δ-Al₃Ni₂ in P3̄m1, No. 164, under 4 GPa; PBEsol; atomic volume 13 Å³ per atom
2H-ScCuO₂ in P6₃/mmc, No. 194; PBEsol (remark: without LO-TO splitting); highest optical phonon frequency at Γ 740 cm-1
MgSnN2 in R-3m; HSE06@PBE; calculated direct band gap 3.265 eV; vs lab value: MgSnN2 (alloy, Fm-3m): band gap 2.3 eV
defect chalcopyrite HgGa2Te4 in I-4; LDA; harmonic mean of the directional hole effective masses 0.144 m₀